Within PW91, a sheet of In2TeSe (+2% biaxial strain in its plane) (remark: doubtful) is found to have a CBM depth below vacuum of 4.5 eV.
Within GGA-PBE, MoCrO4 [Cmm2] (+1% uniaxial strain along [100]) is found to have a N(E) within ~0.4 eV of E_F of 0.280 states/eV per atom, a maximum local spin moment of 2.527 Bohr magnetons, an energy relative to the unstrained structure of 1.402 meV/atom and a uniaxial stress σ (positive in tension) of 4.571 GPa.
GeSi5N8 [F-43m] was studied in GLLB-SC, where its calculated direct band gap equals 5.767 eV.
Within r²SCAN, KBiTi2O6 [Fm-3m] (at 2 GPa) is found to have a mean atomic volume of 12 Å³/atom.
Within r2SCAN+rVV10, NbMoTe4 [P-6m2] (remark: doubtful: it includes the strain energy of another functional's geometry) is found to have an enthalpy of formation of -0.4 eV/atom.
Within WC, NiCu7 [Fm-3m] (+2% biaxial strain in the (001) plane) is found to have a N(E) within ~0.2 eV of E_F of 0.325 states/eV per atom, an energy relative to the unstrained structure of 2.565 meV/atom and a mean in-plane normal stress in the tension-positive convention of 2.070 GPa.
Within r²SCAN, AlB2-type hafnium diboride (+1.6% uniaxial strain along [0001], other dimensions held) (remark: without LO-TO splitting) is found to have an ω_max(Γ) of 824 cm-1.
InGaZnO4 (IGZO) [R3m] (-1.2% uniaxial strain along [0001]) was studied in BLYP, where its mean atomic volume equals 13 Å³/atom.
Cu6InSn [P4/mmm] (+1% biaxial strain in the (001) plane) was studied in PBE+D3(BJ) (remark: doubtful), where its energy relative to the unstrained structure equals 1.608 meV/atom.
Within GGA-PBEsol, B2 cobalt aluminide [Pm-3m] is found to have a bulk modulus B_0 of 194 GPa. When CoAl (Pm-3m) is measured, the bulk modulus is 162 GPa.
Ti2PtCu [P4/mmm] was studied in SevenNet-l3i5 (machine-learned potential), where its mean atomic volume equals 15 Å³/atom.
Within PET-OMat-S (machine-learned potential), cubic Laves phase LaNi2 (+1% biaxial strain in the (110) plane) is found to have a mean atomic volume of 17 Å³/atom. Experimentally, unstrained LaNi2 (Fd-3m) has a volume of 16.29 Å³/atom (diffraction).
ReMn2Si [Fm-3m] was studied in GGA-PBEsol (remark: doubtful), where its N(E) within ~0.2 eV of E_F equals 0.646 states/eV per atom.
ferroelectric lithium tantalate [R3c] was studied in GGA-PBE, where its mean atomic volume equals 11 Å³/atom. Experimentally, it has a volume of 10.57 Å³/atom (293 K, diffraction).
Within PET-OMat-S+D3(BJ) (machine-learned potential), Y3InN4 [R-3m] (+1.2% biaxial strain in the (0001) plane) is found to have an energy relative to the unstrained structure of 4.481 meV/atom and a mean in-plane normal stress in the tension-positive convention of 4.231 GPa.
Within HSE06@PBE, LaLuO3 [P21/m] is found to have a calculated band gap of 5.9 eV. When LaLuO3 (perovskite, Pnma) is measured, the optical gap is 5.6 eV.